* Mn3Sn3SiO8 in Cmc21: PBE+U magnetic moment per atom 0.33 μB/atom
* MgZn2O3 in Cm, Cm order with 39% unlike pairs: PBEsol calculated Eg^dir 1.411 eV; vs experiment: MgZn2O3 (alloy, P63mc): band gap = 3.99 eV (film, optical transmission)
* Hf2ZrSnSe8, 2D sheet, -1% biaxial strain in its plane: LDA E_vac − EF 5.73 eV
* TaW in Cmmm, no. 65, -3.6% biaxial strain in the (100) plane: PBEsol lowest q = 0 optical phonon frequency ν_opt (minus sign if imaginary) 150.6 cm-1
* CuSn2ZnO4 in P4mm, no. 99, at 6 GPa: r2SCAN+rVV10 lattice parameter a 3.750 Å, lattice constant c 7.284 Å, density ρ 6.976 g/cm^3, average nearest-neighbor distance 2.015 Å, minimum first-shell distance around O 1.909 Å, largest O–ligand distance in the first coordination shell 2.156 Å
* Ga2CO in P-6m2, no. 187: PBEsol density of states within about 0.2 eV of the Fermi energy 0.091 states/eV per atom
* α-V2O5 in Pmmn, no. 59: PET-OMAD-S (machine-learned potential) atomic volume 12.8 Å^3/atom; vs experiment: volume = 12.80 Å³/atom (292 K, diffraction)
* bütschliite K2CaC2O6, +4.5% uniaxial strain along [1-100], other dimensions held: HSE06@PBE calculated Eg^dir 6.301 eV
* GaBO2S in Ima2, no. 46: PBEsol atomic volume 13.3 Å^3/atom
* elpasolite Cs2LiYCl6 in Fm-3m, +1% biaxial strain in the (110) plane: PBE density ρ 3.150 g/cm^3, average nearest-neighbor distance 2.867 Å, minimum first-shell distance around Y 2.650 Å, largest Y–ligand distance in the first coordination shell 2.652 Å, lattice strain perpendicular to the (110) planes -0.686 %; vs experiment: unstrained Cs2LiYCl6 (Fm-3m): density = 3.31 g/cm³
* Mg2CdHgTe4 in Cm, +1% biaxial strain in the (010) plane: PBE largest Hg–ligand distance in the first coordination shell 2.900 Å, lattice strain perpendicular to the (010) planes -0.841 %
* K6ZnS4 in P63mc, no. 186, +1.5% uniaxial strain along [11-20], other dimensions held: r2SCAN me* 0.41 m0
* B3 MgO: HSE06@PBE calculated Eg^dir 5.212 eV; vs experiment: MgO (rocksalt, Fm-3m): band gap = 7.77 eV (300 K)
* theta-CuGa2 in P4/mmm, +4.5% biaxial strain in the (001) plane, other dimensions held: LDA average nearest-neighbor distance 2.552 Å, minimum first-shell distance around Ga 2.534 Å, largest Ga–ligand distance in the first coordination shell 2.915 Å
* VAsBr in Cmmm, no. 65, at 2 GPa: PBEsol density of states within about 0.4 eV of the Fermi energy 0.606 states/eV per atom, highest spin moment of any atom 1.465 μ_B
* YNbO4 in Cmmm, no. 65: GW (G₀W₀@PBE) calculated bandgap energy 3.59 eV; vs experiment: YNbO4 (C2/c): optical gap = 4.4 eV (at an unstated temperature, from Tauc plots of transmittance, on a single crystal)